Calculated properties

In4Sn (C2/m), -0.75% biaxial strain in the (001) plane | PBE | mean density of states in a window of roughly ±0.2 eV centred on EF: 0.450 states/eV per atom | average in-plane normal stress (+ tensile, − compressive): -0.655 GPa
LiBaBi (#189) | PBE | volume: 34.4 Å^3/atom
orthorhombic tungsten diphosphide, -2.4% strain applied along the [100] axis | LDA | a-axis length: 3.058 Å | lattice parameter b: 11.13 Å | cell length c: 4.970 Å | crystal density: 9.654 g cm⁻³ | nearest-neighbor distance averaged over all atoms: 2.254 Å | shortest W nearest-neighbour distance: 2.450 Å; vs measured: WP2 (orthorhombic Cmc2_1, Cmc21): a = 3.164, c = 4.98 Å (powder X-ray diffraction, on the paper's own axes); unstrained WP2 (MoP2 type, Cmc21): density = 9.17 g/cm³
Ga2TeSe (#156), -0.8% strain applied along the [11-20] axis | PBE+D3(BJ) (remark: doubtful: the gap is so narrow that the bands may be inverted) | direction-averaged hole mass mh (harmonic mean): 0.106 m_e